At the rev-vdW-DF2 level, TiZrSe4 in P-3m1 (on the lattice of HfZrSe4) shows an average distance from each atom to its closest neighbor of 2.654 Å and an average of the 6 shortest interatomic distances from the Ti site of 2.611 Å. According to DFT (PBEsol), Sr₂HfTiO₆ in P4/mmm ((001)-plane biaxial strain: -2.4%) has a volume of 12.3 Å³ per atom. At the DFT (PBEsol) level, beta-GaN ((001)-plane biaxial strain: +1%) shows a volumetric mass density of 6.057 g/cm³, an average distance from each atom to its closest neighbor of 1.954 Å, a distance from gallium to the closest atom in its first coordination shell of 1.954 Å, a distance from Ga to its farthest first-shell neighbor of 1.954 Å and a strain perpendicular to the (001) plane of -1.103 %. Experiment gives unstrained GaN (zincblende, F-43m) a density of 6.095 g/cm³. At the optB88-vdW level, LiGaO₂ in P4₁2₁2 (same cell size and shape as LiAlO₂) shows an average electron effective mass of 0.42 m_0. At the rev-vdW-DF2 level, GeSiC2 in P-6m2 (P-6m2 order with 50% unlike pairs) shows a volumetric mass density of 3.537 g/cm³, an average distance from each atom to its closest neighbor of 1.812 Å, a cell parameter a of 6.332 Å and a unit cell dimension c of 6.746 Å. According to DFT (PBEsol), ordered Hf₀.₅Zr₀.₅O₂ in Cmmm (-3% biaxial strain parallel to (001), zero out-of-plane strain) has a strain energy per atom of 36.14 meV atom⁻¹ and a mean in-plane stress σ∥ (positive = tensile) of -15.98 GPa. At the LAK level, Li₂CdPb in F-43m shows a volume of 22.4 Å³ per atom. As measured, it has a volume of 19.97 Å³/atom (diffraction). According to HSEsol, a sheet of Ga2SeTe2 (remark: doubtful: this k-mesh is coarse for a metal) has a WF of 5.24 eV. According to DFT (PBE), IrMoO5 in Amm2 (+3% biaxial strain in the (001) plane) (remark: doubtful) has a strain energy per atom of 35.47 meV atom⁻¹. At the DFT (r2SCAN) level, CaCu₃Cr₄O₁₂ in Im-3 shows a magnetic moment per atom of 0.25 Bohr magnetons per atom. According to DFT (PBE), Ge2SbBiS5 in P3m1 has an average electron effective mass of 0.24 m_0. At the DFT (PBEsol) level, YGaAl₂O₆ in Pm (remark: doubtful) shows a harmonic mean of the directional hole effective masses of 2.092 m_0. According to DFT (PBEsol), ordered In₁.₅Al₀.₅O₃ in R3 has a volume of 11.5 Å³ per atom. According to DFT (PBE), ordered Ta₀.₂₅Nb₀.₇₅N in Pmm2 (ε_[010] = -1.5%, uniaxial) has a volume of 10.8 Å³ per atom. According to DFT (r2SCAN), VSnHfSe6 in P3m1 has a D(E) averaged from about 0.2 eV below to about 0.2 eV above EF of 0.290 states/eV per atom, a spin polarization ratio near the Fermi energy of 72.93 % and a highest spin moment of any atom of 1.488 Bohr magnetons. At the MACE-MPA-0 (machine-learned potential) level, LaYSe₃ in P3m1 shows a formation energy from the elements of -1.86 eV/atom. According to DFT (PBE), Zr₃Ta₂Nb₂N₇ in R3m has a volume of 11.3 Å³ per atom. According to DFT (PBEsol), HfVO₄ in I4₁md has a volume of 11.0 Å³ per atom. According to DFT (PBE), SbAlP₂ in R3m has a volumetric mass density of 3.268 g/cm³, an average distance from each atom to its closest neighbor of 2.440 Å, a cell parameter a of 3.879 Å, a unit cell dimension c of 24.64 Å and an average of the 4 shortest interatomic distances from the Sb site of 2.909 Å. At the PBE0@PBE level, InAlSe2 in Cm (+2% uniaxial strain along [100], other dimensions held) shows a computed direct band gap of 2.351 eV. At the HSE06@PBE level, MgCd₂ZnTe₄ in I-4 ((001)-plane biaxial strain: -1%) shows a computed direct band gap of 1.824 eV. According to PET-MAD-S 1.6 (machine-learned potential), Ga3AlN4 in P3m1 (+3% biaxial strain in the (0001) plane) has a volume of 11.6 Å³ per atom. According to DFT (PBEsol), MgCdZnO3 in P3m1 (+2% biaxial strain in the (11-20) plane) has an average electron effective mass of 0.19 m_0. According to DFT (PBE), ordered AlP₀.₅As₀.₅ in Pm (ε_[010] = -0.8%, uniaxial) has a volume of 22.1 Å³ per atom.